Calculated properties

Crystal & Space group & System & Method & Remark & Result & experiment \\
\hline
SnGe$_7$Si$_2$ & Cm & neutral germanium on the silicon site (GeSi) (next to 3 Ge and 1 Sn), 40 atoms per supercell, pure elements as reference & PET-MAD-S 1.6 (machine-learned potential) & - & formation energy -0.13 eV & - \\
CuSnO$_2$ & P4mm & free-standing 2D crystal, number of layers: 2 & PBE+U & doubtful & density of states within about 0.2 eV of the Fermi level 0.289 states/eV per atom & - \\
NiSn & Pnma & (110) surface, 9.6 Å film & LDA & doubtful: it includes the strain energy of another functional's geometry & surface energy 1.58 J/m² & - \\
GeSb$_2$STe$_3$ & R3m & - & PBEsol+SOC & doubtful: it includes the strain energy of another functional's geometry & formation energy -0.14 eV per atom & - \\
SiSn & Pmm2 & - & PET-OMat-S (machine-learned potential) & - & formation energy 0.16 eV per atom & - \\
Mo$_2$W$_2$Se$_5$Te$_3$ & P3m1 & - & vdW-DF-C09 & - & calculated gap between filled and empty levels 0.058 eV & - \\
FeCo & P2/c & (001) surface, film thickness 5.7 Å & r²SCAN & - & density of states within about 0.2 eV of the Fermi level 0.633 states/eV per atom; spin polarisation near the Fermi level -60.36 %; largest spin moment on one atom 3.041 μB & - \\
Ga$_2$SeS & - & free-standing 2D crystal & RPBE & - & mean electron effective mass 0.20 electron masses & - \\
NbTaN$_2$ & Imm2 & - & LDA & - & density of states within about 0.2 eV of the Fermi level 0.081 states/eV per atom; shear modulus (Hill average) 249.5 GPa; Young's modulus (Hill average) 610.4 GPa & - \\
AlIn5P3As3 & Cm & - & PW91 & doubtful: it includes the strain energy of another functional's geometry & formation energy -0.30 eV per atom & - \\
Ga3InN4 & Cm & - & MACE-MPA-0+D3(BJ) (machine-learned potential) & - & volume 12.4 Å³ per atom & - \\
Al2NP & Pmn21 & - & SCAN & doubtful & hole mass (harmonic mean over directions) 0.413 m_e & - \\
rock-salt SnAs & - & (001) surface, film thickness 8.6 Å & RPBE+D3 & - & work function 4.12 eV & - \\
L12 TiPt3 & Pm-3m & (111) surface, 13.5 Å film & PET-OMAD-S (machine-learned potential) & - & surface energy 1.79 J/m² & - \\
Ba$_2$PCl & R$\bar{3}$m & selenium substituting for chlorine (SeCl), on 1 of 7 sublattice sites & PBE & - & net spin moment of the cell 1 μB; largest spin moment on one atom 0.146 μB & - \\
4H-SiC & - & gallium substituting for silicon (GaSi) (site 2 of 2), on 1 of 16 sublattice sites & PBE+D3 & - & calculated widest gap near the Fermi level 2.084 eV; calculated gap between filled and empty levels 0.000 eV & undoped SiC (4H, P63mc): band gap = 3.3 eV \\
Si$_2$GeN$_4$ & P1 & antimony substituting for germanium (SbGe) (site 2 of 4), on 1 of 4 sublattice sites & PBE+D3(BJ) & - & net spin moment of the cell 1 μB; largest spin moment on one atom 0.449 μB & - \\
zinc-blende SiGe & - & (110) surface, H-terminated 9.9 Å slab & HSE06 & - & calculated band gap 1.82 eV & Si0.5Ge0.5 (alloy, amorphous): optical gap = 1.43 eV (film, hydrogenated a-Si,Ge:H, about 50 at.% Ge, magnetron sputtered, Tauc plot) \\
B2 MgAu & Pm-3m & neutral Au vacancy, 32-atom cell, Mg-rich & r²SCAN & - & formation energy -0.16 eV & - \\
PbZn$_2$Cd$_2$GeO$_8$ & Pmm2 & - & r²SCAN & - & formation energy -1.39 eV per atom & - \\
moncheite (PtTe$_2$) & - & (10$\bar{1}$0) surface, film thickness 10.5 Å & PBE & - & work function 4.82 eV & PtTe2 (1T, P-3m1): work function = 4.65 eV (single crystal, (001) face, ultraviolet photoelectron spectroscopy) \\
BAlNP & R3m & (11-20) surface, 4.7 Å film & WC & doubtful: it includes the strain energy of another functional's geometry & surface energy 1.70 J/m² & - \\
Al$_2$Ga$_5$Sb$_7$ & Imm2 & neutral lithium interstitial ($\mathrm{Li_{i}}$), 28 atoms per supercell, pure elements as reference & r²SCAN & - & formation energy 0.17 eV & - \\
Sn$_4$GeC$_3$ & P$\bar{4}$3m & - & PBE & - & formation energy 0.79 eV per atom & - \\